Calculated properties

Ti2ZrMoTe8 [P2/m]
functional: rVV10
lowest Γ-point phonon frequency excluding acoustic modes (imaginary reported as negative): 26.27 cm-1

Ti3Si4C7 [R3m], +2.4% biaxial strain in the (0001) plane
functional: PBEsol
orientationally averaged effective hole mass (harmonic average): 2.934 m0
strain energy: 16.64 meV/atom
average in-plane normal stress (+ tensile, − compressive): 9.431 GPa

HgIrLi2 [I4/mmm]
functional: HSE06
remark: doubtful
average electron speed at the Fermi level: 8.841 10⁵ m/s

Y2Ni2Zn [Immm]
functional: vdW-DF2
average DOS within approximately ±0.2 eV of the Fermi level: 0.708 states/eV per atom

YGeTaO6 [P312], biaxially strained by -1% in the (0001) plane
functional: SevenNet-l3i5 (machine-learned potential)
volume per atom: 12.4 Å^3/atom

Ca2CdAsBi [Cmc21]
functional: MACE-MPA-0 (machine-learned potential)
VRH shear modulus G: 20.37 GPa
Hill-averaged Young's modulus: 52.06 GPa
Poisson's ratio (Voigt–Reuss–Hill average): 0.278
vL (polycrystal): 3.447 km s⁻¹
polycrystalline shear wave velocity: 1.913 km s⁻¹
Debye characteristic temperature from elastic data: 207.8 K

Co5Pd4 [I4/mmm]
functional: PET-OMat-S (machine-learned potential)
remark: without LO-TO splitting
top zone-centre optical mode: 250 cm-1

LuGaB2O6 [R-3]
functional: rSCAN
electron effective mass m*: 0.58 m0

KLiNb2Se6 [R3]
functional: PBEsol
c33: 22.64 GPa
c44: 1.83 GPa
Poisson's ratio (Voigt–Reuss–Hill average): 0.323

LuB2C2 [P4/mbm]
functional: LDA
average DOS within approximately ±0.2 eV of the Fermi level: 0.162 states/eV per atom

TiN [P-6m2]
functional: LDA
average DOS within approximately ±0.4 eV of the Fermi level: 0.790 states/eV per atom
spin polarisation near the Fermi level: 3.98 %
maximum spin magnetic moment on a single atom: 0.122 μ_B

Co2Ga2Ge [P-3m1], biaxially strained by -2% in the (0001) plane
functional: r2SCAN
volume per atom: 12.9 Å^3/atom

Ba2CaSe2F2 [P-4m2]
functional: SevenNet-0+D3(BJ) (machine-learned potential)
VRH shear modulus G: 19.51 GPa
Hill-averaged Young's modulus: 50.68 GPa
c11: 78.37 GPa
c12: 20.87 GPa
c13: 29.86 GPa
c33: 61.18 GPa

SrPt4Sn [F-43m]
functional: PBEsol
ρ_calc: 14.67 g cm⁻³
⟨dNN⟩: 2.852 Å
lattice parameter a: 7.645 Å
average nearest-neighbor distance at the 6-coordinate Pt site: 2.703 Å

B2PN [I-42d]
functional: HSE06
volume per atom: 8.5 Å^3/atom

MoP2 [Cmc2_1], pressurized to 3 GPa
functional: HSE06
calculated E_gap: 0.00 eV
measured: MoP2 (orthorhombic Cmc21) at ambient pressure: band gap 0 eV (metallic, no gap)

PdAu5Ni4 [Cmmm]
functional: HSE06
remark: doubtful
enthalpy of formation: -0.12 eV/atom

Zr2S2SeTe [P2_1/m]
functional: LDA
average DOS within approximately ±0.4 eV of the Fermi level: 0.216 states/eV per atom

LaInAl2O6 [R32]
functional: SevenNet-l3i5 (machine-learned potential)
enthalpy of formation: -2.72 eV/atom

CSe2 [Pbcn]
functional: GW (G0W0@HSE06)
calculated E_gap: 4.85 eV

LaYO3 [P2/c]
functional: r2SCAN
remark: doubtful
orientationally averaged effective hole mass (harmonic average): 1.248 m0

Sc2RhCu [Fm-3m]
functional: vdW-DF3-opt1
compression modulus: 125 GPa

Rb2I3BrF2 [Cmcm], Amm2 site ordering, fraction of unlike pairs = 50%
functional: PBE0-1/3+SOC
remark: doubtful: it includes the strain energy of another functional's geometry
total energy with respect to the I4mm-ordered phase: -3.198 meV/atom

Co5Al4Pb [P4/mmm]
functional: HISS
net magnetic moment μ: 0.75 μB per atom